* vacancy-ordered double perovskite Cs2PtBr6 [Fm-3m]: r2SCAN+rVV10 magnetic moment 0.00 μB per atom
* CeFeO3 [Pnma, no. 62]: r2SCAN+U largest local moment 3.57 Bohr magnetons, magnetization 0.00 T, energy of the lowest non-ferromagnetic order relative to the ferromagnetic state -50 meV per magnetic atom
* Na2CO3 [P6_3/mcm, no. 193]: DFT (PBE) computed E_g (direct) 4.73 eV
* Mg3CoO4 [Pm-3m, no. 221]: DFT (r2SCAN) formation energy -2.49 eV per atom
* Hf2Ir2Sn [P-3m1, no. 164]: DFT (PBE) magnetic moment 0.00 μB per atom
* LaLu2BiO6 [P2_1/m, no. 11]: DFT (r2SCAN) atomic volume 14.6 Å^3/atom
* KBCl4 [I-42m, no. 121]: DFT (r2SCAN) K_0 11 GPa
* PbBiCu4FeS6 [Pmc2_1, no. 26]: DFT (r2SCAN) formation energy -0.42 eV per atom
* SrGaSi [P-6m2, no. 187]: DFT (PBE) atomic volume 24.2 Å^3/atom
* Ca2Au2Pb [P4/mbm, no. 127]: DFT (PBE) atomic volume 25.7 Å^3/atom [lab value: volume 24.72 Å³/atom (293 K, diffraction)]
* pirquitasite (Ag2ZnSnS4) [I-4, no. 82]: DFT (r2SCAN) magnetic moment 0.00 μB per atom
* Ba2ZnAs2 [Ibam, no. 72]: DFT (r2SCAN) formation energy -1.17 eV per atom
* YCuSi [P6_3/mmc, no. 194]: DFT (PBE) mass density 5.34 g/cm³, energy above the convex hull of competing phases -58 meV atom⁻¹, E_coh 4.78 eV per atom, electronic density of states at the Fermi level N(E_F) 0.42 per eV per atom
* SrCo2OsO6 [P-31c]: r2SCAN+U formation energy -1.65 eV per atom
* Nb2MoB8 [C2/m, no. 12]: DFT (PBE) K_0 262 GPa
* K3Mo2Cl9 [P63/m]: r2SCAN+rVV10 formation energy -1.75 eV per atom
* LiGe2N3 [Cmc2_1, no. 36]: DD-RSH-CAM with spin-orbit coupling computed E_g^dir − E_g (DD-RSH-CAM) 0.00 eV
* Ca2Zn2HfN4 [R-3m, no. 166]: PBEsol, quasi-harmonic to first order PBEsol coefficient of linear thermal expansion (CLTE) at room temperature, averaged over the three axes 12.2 10⁻⁶/K, average linear thermal expansion coefficient from 300 to 1000 K calculated with PBEsol 13.5 10⁻⁶/K, Grüneisen γ (PBEsol, 300 K) 2.02, PBEsol thermal pressure coefficient at room temperature 5.49 MPa/K
* Tl4TiTe4 [P2_1/c, no. 14]: r2SCAN+rVV10 mass density 7.22 g/cm³, energy above the convex hull of competing phases 11 meV atom⁻¹, E_coh 3.20 eV per atom
* La3Rh4Ge4 [Immm, no. 71]: DFT (r2SCAN) formation energy -0.99 eV per atom
* SrBiF6 [C222, no. 21]: DFT (r2SCAN) mass density 5.69 g/cm³, E_coh 4.16 eV per atom
* AgAsSe2 [C2/c, no. 15]: DFT (r2SCAN) formation energy -0.12 eV per atom [lab value: AgAsSe2 (phase not stated): formation enthalpy -54.4 kJ/mol (298 K, EMF)]
* FePd2Se2 [Ibam, no. 72]: DFT (r2SCAN) mass density 8.49 g/cm³, energy above the convex hull of competing phases 90 meV atom⁻¹, E_coh 3.84 eV per atom, electronic density of states at the Fermi level N(E_F) 0.47 per eV per atom
* Cs3MgMn2Cl9 [R3m, no. 160]: r2SCAN+U+rVV10 computed E_g (direct) 4.49 eV
* Li5DyS4 [R-3m], compare: mixture: LDA against the same mixture LDA energy relative to the mixture of competing phases 48 meV atom⁻¹
* AgBa2O4 [I4/mmm]: DFT (r2SCAN) O p contribution to the DOS at the Fermi level 67 %
* Tl2SnF6 [Fm-3m, no. 225]: hybrid DFT (HSE06) computed energy gap 5.73 eV
* MoF [I4/mmm, no. 139]: r2SCAN+U atomic volume 22.0 Å^3/atom
* Pd3Ga [I4/mmm, no. 139]: DFT (PBE) K_0 159 GPa
* LaYCrN4 [Cmcm, no. 63]: DFT (r2SCAN) atomic volume 14.6 Å^3/atom
* Tm3Co4Ni3B2 [C2/m, no. 12]: DFT (PBE) formation energy -0.48 eV per atom
* Cs2Ag2F9 [P422]: DFT (r2SCAN) formation energy -1.73 eV per atom